Computed values

| Crystal | Symmetry | Method | Lowest Grüneisen coefficient of Brillouin-zone-centre vibrations with frequencies exceeding 50 cm⁻¹ | Mode Grüneisen parameter of the highest-frequency zone-center phonon | Frequency shift per unit pressure of the highest Gamma-point phonon [cm⁻¹ per GPa] | Maximum zone-center phonon frequency without the nonanalytic correction [1/cm] | Pressure coefficient of the highest-frequency Raman-active mode [cm⁻¹ per GPa] | Hydrostatic bulk modulus [GPa] | experiment |
|---|---|---|---|---|---|---|---|---|---|
| CaF2 | Fm-3m | r²SCAN | 1.57 | 1.57 | 5.75 | 328 | 5.75 | 90 | highest zone-centre phonon = 323 cm⁻¹ (fluorite, single crystal, 300 K, Raman spectroscopy) |